First-principles data

r2SCAN+U run on NiMn2V3(PO4)6 in R3 finished: net magnetization = 0.080 T
DFT (r2SCAN) run on CoNi2Cu in Pmmm finished: net magnetization = 0.87 T, spin polarization P at the Fermi energy = -58 %
DFT (r2SCAN) run on Fe8Co2Zn in C2/m finished: net magnetization = 2.25 T, spin polarization P at the Fermi energy = -33 %
r2SCAN+rVV10 run on orthorhombic Rb2U2Se5 in Cmce finished: net magnetization = 0.18 T
DFT (r2SCAN) run on Y2Fe12Co5 in R-3m finished: net magnetization = 1.80 T, spin polarization P at the Fermi energy = -57 %
r2SCAN+U run on synchysite-(Ce) (CaCe(CO3)2F) finished: net magnetization = 0.087 T
DFT (r2SCAN) run on orthorhombic CeRhGa in Pnma finished: net magnetization = 0.18 T, spin polarization P at the Fermi energy = 55 %
r2SCAN+rVV10 run on EuYCl4 in C2/c finished: net magnetization = 0.55 T, spin polarization P at the Fermi energy = 31 %
DFT (r2SCAN) run on tetragonal UFe2Si2 in I4/mmm finished: net magnetization = 0.32 T, spin polarization P at the Fermi energy = -21 %
DFT (r2SCAN) run on tetragonal Cr2Ni9Zn in P4/mmm finished: net magnetization = 0.24 T, spin polarization P at the Fermi energy = 86 %
r2SCAN+U+rVV10 run on trigonal Mn2BrF3 in P-3m1 finished: net magnetization = 1.09 T
r2SCAN+U run on tetragonal Ca3EuMn2O8 in P4mm finished: net magnetization = 0.016 T, spin polarization P at the Fermi energy = -71 %
r2SCAN+U run on triclinic Bi2MnGaO6 in P1 finished: net magnetization = 0.38 T
DFT (r2SCAN) run on cubic ScTaRuIr in F-43m finished: net magnetization = 0.11 T, spin polarization P at the Fermi energy = 52 %
DFT (r2SCAN) run on Rb2CoBeH6 in P-3m1 finished: net magnetization = 0.092 T, spin polarization P at the Fermi energy = 100 %
DFT (r2SCAN) run on tetragonal Pd8Pt in I4/mmm finished: net magnetization = 0.29 T, spin polarization P at the Fermi energy = -54 %
r2SCAN+rVV10 run on monoclinic ZnPaBr6 in C2/m finished: net magnetization = 0.047 T
r2SCAN+U run on triclinic ZnVP2O7 in P-1 finished: net magnetization = 0.29 T
r2SCAN+U run on monoclinic LiCuCo3O8 in C2/m finished: net magnetization = 0.088 T, spin polarization P at the Fermi energy = -100 %
DFT (r2SCAN) run on Mg6AlO8 in Fm-3m finished: net magnetization = 0.079 T, spin polarization P at the Fermi energy = -74 %
r2SCAN+U run on triclinic AgCu2SiF8 in P-1 finished: net magnetization = 0.079 T
DFT (r2SCAN) run on orthorhombic Mn3FeIr4 in Pmmm finished: net magnetization = 0.047 T, spin polarization P at the Fermi energy = 23 %
DFT (r2SCAN) run on YSc2Se in Cmcm finished: net magnetization = 0.11 T, spin polarization P at the Fermi energy = 36 %
DFT (r2SCAN) run on hexagonal Gd3Rh2Cd3 in P-62m finished: net magnetization = 1.44 T, spin polarization P at the Fermi energy = 8 %
DFT (r2SCAN) run on orthorhombic YFe2Al in Pmma finished: net magnetization = 0.71 T, spin polarization P at the Fermi energy = -9 %
DFT (r2SCAN) run on Heusler Co2TiSn in Fm-3m finished: net magnetization = 0.42 T, spin polarization P at the Fermi energy = 100 %; vs measured: saturation moment per atom = 0.49 μB
DFT (r2SCAN) run on orthorhombic Gd3OsO7 in Amm2 finished: net magnetization = 0.56 T
DFT (r2SCAN) run on tetragonal Sc5Zn2Te in I4/mcm finished: net magnetization = 0.10 T, spin polarization P at the Fermi energy = 42 %
DFT (r2SCAN) run on hexagonal MnPtAl in P6_3/mmc finished: net magnetization = 1.04 T, spin polarization P at the Fermi energy = -3 %
DFT (r2SCAN) run on orthorhombic CoNi14Ir in Amm2 finished: net magnetization = 0.87 T, spin polarization P at the Fermi energy = -73 %
r2SCAN+rVV10 run on YCl2 in R3m finished: net magnetization = 0.15 T
r2SCAN+U run on cubic SrW4O12 in Im-3m finished: net magnetization = 0.023 T, spin polarization P at the Fermi energy = 2 %